DFT results

Within r2SCAN+D3(BJ), trigonal Ga4In4S3Se5 [P3m1, No. 156] (+2.25% shear deformation between [1-100] and [0001]) (remark: doubtful) is found to have a harmonic mean of the directional hole effective masses of 0.324 m0.

zinc-blende GaAs [F-43m] (+1.5% uniaxial strain along [110]) was studied in bond-order (force field), where its volume equals 23 Å³ per atom. Experimentally, unstrained GaAs (F-43m) has a volume of 22.59 Å³/atom (diffraction).

Within MACE-MPA-0 (machine-learned potential), CuPt-ordered AlInP2 [R3m, No. 160] (at a pressure of 2 GPa) is found to have a volume of 23 Å³ per atom.

A two-dimensional (2D) nanosheet of SnGeO2 (+1.2% uniaxial strain along the shortest lattice vector) was studied in GGA-PBE, where its theoretical lowest direct band-gap energy E_dir equals 3.139 eV.

Within GGA-PBE, Zr2TaNbN4 [P-6m2] (-0.75% biaxial strain in the (11-20) plane) is found to have an ε_zz (z normal to the (11-20) plane) of 0.492 %.

Within GGA-PBE, tetragonal TiPbO3 [P4mm, No. 99] (at a pressure of 16 GPa) (remark: without LO-TO splitting) is found to have a maximum zone-center phonon frequency (no LO-TO splitting) of 588 cm^-1. When TiPbO3 (tetragonal, P4mm) at ambient pressure is measured, the highest zone-centre phonon is 794 cm⁻¹ (single crystal, A1(LO3) mode, Raman).

Within rSCAN, ZnSiN2 [P-6m2] is found to have a density of states within about 0.2 eV of the Fermi energy of 0.260 states/eV per atom and an average electron speed at the Fermi level of 5.158 10⁵ m/s.

tetragonal WGeNi [I4mm, No. 107] was studied in PW91, where its theoretical energy gap equals 0.0 eV.

trigonal SiGe [P3m1, No. 156] (+1% equibiaxial strain in (0001)) was studied in GGA-PBEsol, where its theoretical lowest direct band-gap energy E_dir equals 0.310 eV.

B27 TiSi (-1.5% equibiaxial strain in (010)) was studied in GGA-PBEsol, where its longest Ti bond length in the first coordination shell equals 2.698 angstrom and its ε_zz (z normal to the (010) plane) equals 1.031 %.

Within r²SCAN, Hf2TaC3 [C2/m] is found to have a volume of 12 Å³ per atom.

MnFe4Ni11 [Cm] (-1.2% biaxial strain in the (010) plane) was studied in MEAM (force field), where its volume equals 11 Å³ per atom.

Within LAK, Au [Fm-3m] is found to have a volume of 19 Å³ per atom. As measured, Au (Fm-3m) has a volume of 16.96 Å³/atom (diffraction).

Within PBE+D3(BJ), SnGe5N8 [R-3m] is found to have a theoretical energy gap of 1.4 eV.

Within GGA-PBE, Bi2O2Se [I4/mmm] (+3.6% biaxial strain in the (110) plane) (remark: without LO-TO splitting) is found to have a maximum zone-center phonon frequency (no LO-TO splitting) of 435 cm^-1.

In2Si2O7 [C2/m] was studied in LDA, where its theoretical lowest direct band-gap energy E_dir equals 2.567 eV.

rhombohedral Sn3TiS8 [R-3m, No. 166] was studied in PBEsol+SOC, where its theoretical lowest direct band-gap energy E_dir equals 0.530 eV.

trigonal Sn2S3Se [P3m1, No. 156] (at a pressure of 1 GPa) was studied in PBE+D3(BJ), where its volume change equals -3.071 %.

monoclinic GaAlB4N6 [Pm, No. 6] was studied in CHGNet 0.3.0 (machine-learned potential), where its volume equals 8 Å³ per atom.

tetragonal Bi2O2Te [I4/mmm, No. 139] was studied in GGA-PBE, where its density of states within about 0.2 eV of the Fermi energy equals 0.037 states/eV per atom.

Within SevenNet-l3i5 (machine-learned potential), hexagonal Cd2Ca [P6/mmm, No. 191] is found to have a max. Γ phonon freq. (computed cell) of 161.6 cm^-1.

Within GGA-PBE, quartz-type GeO2 is found to have a theoretical energy gap of 3.2 eV. As measured, it has a band gap of 6.6 eV (hexagonal, quartz type).

hexagonal WS2 [P63/mmc, No. 194] (+1.5% equibiaxial strain in (0001)) was studied in PBE+D3(BJ), where its strain energy equals 6.978 meV atom⁻¹ and its direction-averaged in-plane stress σ_ip (positive for tension) equals 4.303 GPa.

GaN (+3% equibiaxial strain in (11-20)) was studied in MACE-MPA-0+D3(BJ) (machine-learned potential), where its lowest optical phonon frequency at Γ (imaginary shown as negative) equals 133.9 cm^-1.

Within Stillinger-Weber (force field), Hg2SeTe [P3m1] is found to have an arithmetic mean of the Voigt and Reuss shear moduli of 16.06 GPa, a Hill-averaged Young's modulus of 43.20 GPa, a C11 of 68.78 GPa, a C12 of 36.82 GPa, a C13 of 33.33 GPa and a C33 of 72.72 GPa.

Within GW (G₀W₀@PBEsol), half-Heusler SnPtHf is found to have a theoretical energy gap of 1.3 eV.

Within PET-OMat-S (machine-learned potential), RuCo5Ni [Cm] (-2.4% uniaxial strain along [010]) is found to have a volume of 11 Å³ per atom.

Within r²SCAN, monoclinic Mn3AgO2F6 [P21/c, No. 14] is found to have a net magnetization of 1.0 μ_B/atom.

tetragonal GeSiC2 [I-42d, No. 122] was studied in GGA-PBE, where its bulk modulus equals 192 GPa.

hexagonal ZrC [P63/mmc, No. 194] (at a pressure of 15 GPa) was studied in r²SCAN, where its density of states at the Fermi level equals 0.139 states/eV per atom.

Within PET-OMat-S (machine-learned potential), ZrPdGe2 [Pmc21] (remark: without LO-TO splitting) is found to have a maximum zone-center phonon frequency (no LO-TO splitting) of 229 cm^-1.

Within GGA-PBE, Ca3Hf3Al2C2 [P-4m2] (+1% uniaxial strain along [110]) is found to have a density of states within about 0.2 eV of the Fermi energy of 0.344 states/eV per atom, a strain energy of 1.004 meV atom⁻¹ and a longitudinal stress in uniaxial tension (+) or compression (−) of 1.591 GPa.